DFT results

Ga2Pt9Pd (space group #123)
functional: r2SCAN meta-GGA
E_f: -0.30 eV atom⁻¹

Pt6NiMn2 (space group #69)
functional: r2SCAN meta-GGA
E_f: -0.42 eV atom⁻¹

Sn4Au7Ca3 (space group #44)
functional: r2SCAN meta-GGA
E_f: -0.54 eV atom⁻¹

Cu2Pd6Ge (space group #12)
functional: r2SCAN meta-GGA
E_f: -0.22 eV atom⁻¹

RuNpBa2O6 (space group #225)
functional: r2SCAN+U
E_f: -2.80 eV atom⁻¹

Zn3Y (space group #63)
functional: r2SCAN meta-GGA
E_f: -0.41 eV atom⁻¹
experimental value: Zn3Y (Pnma): formation enthalpy -158.2 kJ/mol (powder, 298 K, zinc vapour pressure by dew point)

In2NaRbI6 (space group #146)
functional: r2SCAN+rVV10
E_f: -0.94 eV atom⁻¹

Y2RhSnSi (space group C2/m)
functional: r2SCAN meta-GGA
E_f: -0.99 eV atom⁻¹

Al3Ir2Co (space group #123)
functional: r2SCAN meta-GGA
E_f: -0.89 eV atom⁻¹

Mn3Pd4Al (space group I4/mmm)
functional: r2SCAN meta-GGA
E_f: -0.61 eV atom⁻¹

Cs2BeVS4 (space group Fddd)
functional: r2SCAN+rVV10
E_f: -1.34 eV atom⁻¹

In3Sc2DyTe6 (space group #12)
functional: r2SCAN+rVV10
E_f: -1.03 eV atom⁻¹

Fe4TiP2 (space group #136)
functional: r2SCAN meta-GGA
E_f: -0.48 eV atom⁻¹

Zr4C2BiAs (space group #187)
functional: r2SCAN meta-GGA
E_f: -0.95 eV atom⁻¹

Na2RbSbBr6 (space group #146)
functional: r2SCAN+rVV10
E_f: -1.36 eV atom⁻¹

Zn3Ba3Si2 (space group #63)
functional: r2SCAN meta-GGA
E_f: -0.35 eV atom⁻¹

Zr3Mg (space group #59)
functional: r2SCAN meta-GGA
E_f: 0.05 eV atom⁻¹

Sc5CSe2 (space group #55)
functional: r2SCAN meta-GGA
E_f: -1.10 eV atom⁻¹

Sn2AcKCl8 (space group #2)
functional: r2SCAN+rVV10
E_f: -1.90 eV atom⁻¹

La2NiGaSe5 (space group Cmc21)
functional: r2SCAN meta-GGA
E_f: -1.46 eV atom⁻¹

Al6Cu6Mg (space group #71)
functional: r2SCAN meta-GGA
E_f: -0.22 eV atom⁻¹

Ni4VP2 (space group #136)
functional: r2SCAN meta-GGA
E_f: -0.56 eV atom⁻¹

Bi2GaY5 (space group #62)
functional: r2SCAN+rVV10
E_f: -0.83 eV atom⁻¹

IrLaGe2 (space group #63)
functional: r2SCAN meta-GGA
E_f: -0.90 eV atom⁻¹